Simulation summary

We ran r2SCAN+rVV10 on Be4CuPd in F-43m and found that its volume is 9.3 Å³ per atom.
When FeNiIn in F-43m is calculated with r2SCAN, the volume is 16.3 Å³ per atom.
When Dy6Ni16Al7 in Fm-3m is calculated with r2SCAN, the volume is 14.7 Å³ per atom.
When SnCaF6 in P2_1/c is calculated with rev-vdW-DF2, the volume is 17.0 Å³ per atom.
When Al2CuLiS4 in P2_1 is calculated with r2SCAN, the volume is 19.0 Å³ per atom.
We ran r2SCAN on titanium diphosphide in C2/m and found that its volume is 15.5 Å³ per atom.
When ScIn2B3O9 in P-3c1 is calculated with HSE06, the volume is 10.3 Å³ per atom.
We ran r2SCAN on LuPbO2 in R-3m and found that its volume is 17.4 Å³ per atom.
We ran r2SCAN on B2 IrLu in Pm-3m and found that its volume is 18.6 Å³ per atom. In experiments on IrLu (Pm-3m), the volume is 18.50 Å³/atom (diffraction).
We ran PBEsol on Ca12Si3O20H4 in P-42_1c and found that its volume is 11.9 Å³ per atom.
We ran r2SCAN on V4KS8 in R3m and found that its volume is 23.7 Å³ per atom.
When RbCr3O5 in P21/m is calculated with r2SCAN, the volume is 11.7 Å³ per atom.